Calculated properties

HoNi2Ge2 (I4/mmm) by r²SCAN -> average volume per atom 15.7 A^3/atom
Sr2PdSb3 (#25) by r2SCAN+rVV10 -> average volume per atom 30.0 A^3/atom
Ti2Nb2Rh (#139) by r²SCAN -> average volume per atom 16.3 A^3/atom
C38H18O12S2 (P-1) by r2SCAN+rVV10 -> average volume per atom 9.6 A^3/atom
BaSn3I8 (#166) by r2SCAN+rVV10 -> average volume per atom 43.6 A^3/atom
SbCNS3F6 (P-1) by r2SCAN+rVV10 -> average volume per atom 15.3 A^3/atom; vs experimental value: volume 16.53 Å³/atom (173 K, diffraction)
Mg5Ag6Zn (#71) by r²SCAN -> average volume per atom 17.6 A^3/atom
Po2Se3 (#12) by r2SCAN+rVV10 -> average volume per atom 28.7 A^3/atom
CoPt (R-3m) by r²SCAN -> average volume per atom 13.4 A^3/atom; vs experimental value: CoPt (P4/mmm): volume 13.34 Å³/atom (diffraction)
Ba3GaO5 (#140) by r²SCAN -> average volume per atom 17.2 A^3/atom
Ba2HgO2At2 (#12) by r2SCAN+rVV10 -> average volume per atom 29.9 A^3/atom
KAuNpS3 (#63) by r2SCAN+rVV10 -> average volume per atom 24.2 A^3/atom
SrLaAl (#194) by r²SCAN -> average volume per atom 32.8 A^3/atom
Au2F (#129) by r²SCAN -> average volume per atom 15.8 A^3/atom
Sr2FeO3 (#71) by r2SCAN+U -> average volume per atom 15.0 A^3/atom
Mo15Se19 (P63/m) by r²SCAN -> average volume per atom 23.3 A^3/atom; vs experimental value: Mo15Se19 (R-3c): volume 22.53 Å³/atom (diffraction)
ScCoAs2 (#129) by r²SCAN -> average volume per atom 16.3 A^3/atom
Ca3ZnAl (Cmcm) by r²SCAN -> average volume per atom 28.6 A^3/atom
Ba2PdIrO6 (#87) by r²SCAN -> average volume per atom 14.2 A^3/atom
Cs3Cd2SnCl9 (#164) by r2SCAN+rVV10 -> average volume per atom 30.1 A^3/atom
SmRu2B2 (#70) by r²SCAN -> average volume per atom 14.6 A^3/atom
Ba7HfN6 (#60) by r²SCAN -> average volume per atom 23.2 A^3/atom
Cu3S2 (Cm) by r²SCAN -> average volume per atom 16.1 A^3/atom
CaMg3Rh4 (#123) by r²SCAN -> average volume per atom 15.9 A^3/atom
FeNiAl2 (#123) by r²SCAN -> average volume per atom 11.8 A^3/atom
Ni16GeP5 (#2) by r²SCAN -> average volume per atom 10.7 A^3/atom
Zr2CuAl3 (#166) by r²SCAN -> average volume per atom 16.9 A^3/atom
Ag3GeP7 (#11) by r²SCAN -> average volume per atom 19.2 A^3/atom
Zr2CuGe4 (#63) by r²SCAN -> average volume per atom 17.2 A^3/atom
Y4ScSe7 (#8) by r2SCAN+rVV10 -> average volume per atom 24.8 A^3/atom
CmFeAsO (#129) by r²SCAN -> average volume per atom 17.0 A^3/atom
Li2Cu2PaTe4 (C2/m) by r2SCAN+rVV10 -> average volume per atom 25.4 A^3/atom